Simulation summary

rev-vdW-DF2 gives In₂BP₃ (space group I-4m2, no. 119) (-2.4% equibiaxial strain in (001)) a computed E_gap of 0.28 eV.
HSE06 predicts that Ca2AlF8 (space group C2/m) (+4.5% shear strain between [100] and [010]) has a computed E_gap of 0.00 eV.
LDA predicts that Rb₂NaIrCl₆ (space group I4/m, no. 87) has a computed E_gap of 1.55 eV.
AM05 predicts that tantalum monoarsenide (space group I4₁md, no. 109) has a computed E_gap of 0.00 eV.
r2SCAN predicts that ZrVRu₂ (space group P4/mmm, no. 123) (lattice parameters set to ZrTaRu₂ values) has a computed E_gap of 0.00 eV.
PBEsol+SOC gives Co₄Al₃Ge (space group P4/mmm, no. 123) (-1% equibiaxial strain in (001)) a computed E_gap of 0.00 eV.
optB88-vdW predicts that KIrS2 (space group R-3m) has a computed E_gap of 1.19 eV.
GW (G0W0@HSE06) predicts that Y₂SSeH₂ (space group P-3m1, no. 164) has a computed E_gap of 3.36 eV.
r2SCAN+D3(BJ) gives KLi₂SbS₄ (space group I-42m, no. 121) a computed E_gap of 2.53 eV.
HSE06 gives ordered Hf₀.₅Zr₀.₅Mg₅ (space group C2/m, no. 12) a computed E_gap of 0.00 eV.
TASK predicts that SrNbP2O8 (space group C2/m) has a computed E_gap of 0.00 eV.
DD-r2SCANH+SOC predicts that ordered In₀.₅Ga₀.₅P (space group Cmmm, no. 65) has a computed E_gap of 1.90 eV. Measurements on In0.5Ga0.5P (phase not stated) find a band gap of 1.83 eV (p-type layer in tandem cell).
HSE06 gives Hg₃Cd₃S₅Se (space group P3m1, no. 156) a computed E_gap of 0.64 eV.
r2SCAN+rVV10 gives Pb5SeTe4 (space group C2/m) a computed E_gap of 0.97 eV.
HSEsol+SOC predicts that Ba₂Tl₂O₅ (space group Ima2, no. 46) has a computed E_gap of 0.00 eV.
HSE06 gives LiYS₂ (space group P-3m1, no. 164) a computed E_gap of 2.90 eV.
GW (G0W0@HSE06) predicts that PbCdBr₂I₂ (space group C2/m, no. 12) (+1.12% shear, axes [010] and [001]) has a computed E_gap of 4.23 eV.
r2SCAN predicts that chalcopyrite zinc silicon diphosphide (pressure: 2.5 GPa) has a computed E_gap of 1.50 eV. In the lab, ZnSiP2 (chalcopyrite, I-42d) at ambient pressure shows a band gap of 2.1 eV.
DD-r2SCANH gives niobium oxydiiodide (space group C2, no. 5) a computed E_gap of 1.98 eV. When NbOI2 (C2) is measured, the optical gap is 1.74 eV (nanostructure, 100 nm, optical absorption).
LDA predicts that MgY₂Rh₂ (space group Immm, no. 71) (pressure: 3 GPa) has a computed E_gap of 0.00 eV.
r2SCAN+rVV10+SOC predicts that MgIn3 (space group Fmmm) has a computed E_gap of 0.00 eV.
LDA gives zinc metagermanate (space group Amm2, no. 38) (uniaxial strain ε = +2.4% along [010]) a computed E_gap of 1.39 eV.
HISS predicts that HfPd₂Si (space group P6₃/mmc, no. 194) (lattice parameters set to HfPd₂Al values) has a computed E_gap of 0.00 eV.
HISS gives TaVIr2O8 (space group Immm) (+1% biaxial strain in the (001) plane, other dimensions held) a computed E_gap of 0.00 eV.